First-principles data

Crystal	observed	Functional	Magnetic moment per atom [μ_B/atom]
L10 NiFe	Fe0.5Ni0.5 (alloy, Fm-3m): saturation moment per atom = 1.69 μB (experimental value quoted from Swartzendruber et al.)	PBEsol	1.62
cubic double perovskite Ba2CaOsO6	-	LDA	0.03